Calculated properties

Formula, Space group, Case, Method, Remark, Result, measured
Mg8Zn8Sn7Ge9AsN31, P1, -, HSEsol, -, calculated band-gap energy 2.14 eV, -
MoO(AsO4), P4/n, -, r2SCAN+U, -, formation energy -1.68 eV per atom, -
TaS2, P-62c, -, r2SCAN+rVV10, -, crystal density 6.67 g cm⁻³; energy above the lowest-energy combination of other phases 14 meV atom⁻¹; cohesive energy per atom 6.03 eV per atom; total density of states (TDOS) at EF 0.58 per eV per atom, "TaS2 (hexagonal, P63/mmc): density 6.86 g/cm³; TaS2 (phase not stated): cohesive energy 5.87 eV per atom"
Cu7S4, Pnma, -, r2SCAN+rVV10, -, calculated band-gap energy 0.00 eV, "Cu1.75S (alloy, orthorhombic anilite, Pnma): optical gap 2.02 eV (direct-gap extrapolation, thermally evaporated film, Tauc plot)"
(011) NiIr surface, Pnma, -, DFT (r2SCAN), -, surface energy per unit area 2.32 J/m², -
NaWO3, C2/m, compare: mixture, BEEF-vdW, -, energy of formation ΔEf at the BEEF-vdW level -2.069 eV per atom; Bayesian error estimate for the energy of formation (BEEF-vdW) 0.266 eV per atom; uncertainty in the energy above the competing-phase mixture 20 meV atom⁻¹; proportion of ensemble members predicting it to be more stable than the competing-phase mixture 0.00 %, -
Na2La2Th5, P-3m1, -, "r2SCAN+rVV10, for its lowest face", -, specific surface energy 0.30 J/m²; workfunction ϕ 2.76 eV, -
MnIn17Ga18As35Se, Pm, -, r2SCAN+rVV10, -, volume per atom 25.1 Å3/atom, -
CsZr6C4Sb3, R-3m, -, DFT (r2SCAN), -, formation energy -0.90 eV per atom, -
SrNiCu, P-3m1, -, DFT (PBEsol), -, formation energy 0.09 eV per atom, -
Sr6O5, P-1, -, r2SCAN+rVV10, -, E_surf for the lowest-energy termination of the most easily formed face 0.41 J/m², -
LiYF4, I41/a, -, DFT (r2SCAN), -, mean surface energy of the equilibrium morphology 0.67 J/m²; percentage of total facet area from the dominant form in the equilibrium morphology 58 %; flatness of the Wulff polyhedron 1; crystal elongation from the Wulff construction 1.14; Wulff shape sphericity Ψ 0.93; E_form (5 nm NP) -3.994 eV per atom, -
TlSe-type InTe, -, -, hybrid DFT (HSE06), -, calculated band-gap energy 0.14 eV, "band gap 0.4 eV (tetragonal TlSe-type, 77 K, scanning tunnelling spectroscopy)"
ordered SrHf0.5Ti0.5O3, P21/c, -, DFT (r2SCAN), -, volume per atom 12.8 Å3/atom, -
KTaW2Si6N12, P-62m, -, DFT (r2SCAN), -, magnetization M 0.00 μB/atom, -
(10-1) Ba12Ni2Bi5Te surface, Pm, -, RPBE, relaxed again to a volume 8% larger than its try's, energy of nitrogen adsorption with the revised Perdew–Burke–Ernzerhof (RPBE) functional -0.87 eV, -